Computed values

According to HSE06, hafnium disulfide [I4/m] has a calculated band gap of 2.06 eV. Experimentally, HfS2 (1T octahedral layered, P-3m1) has a band gap of 1.96 eV.